Ga8P3NAs4 [R3m], ε_biax = +1.5% in the (0001) plane, all other strains zero
functional: r2SCAN+D4
computed band gap: 0.00 eV

α-cristobalite SiO2 [P41212]
functional: PBE0
computed band gap: 8.12 eV
lab value: SiO2 (hexagonal, P3121): band gap 8.9 eV (direct)

ordered In0.75Al0.25P [P-43m], ε_biax = +2.4% in the (001) plane, all other strains zero
functional: PBE0@PBE
computed band gap: 2.13 eV
lab value: In0.75Al0.25P (alloy, P63mc): band gap 2.05 eV (nanostructure, 300 K, cathodoluminescence)

orthorhombic SrSnO3 [Pnma]
functional: DFT-PBE
computed band gap: 1.72 eV
lab value: band gap 4.0 eV (approximate value)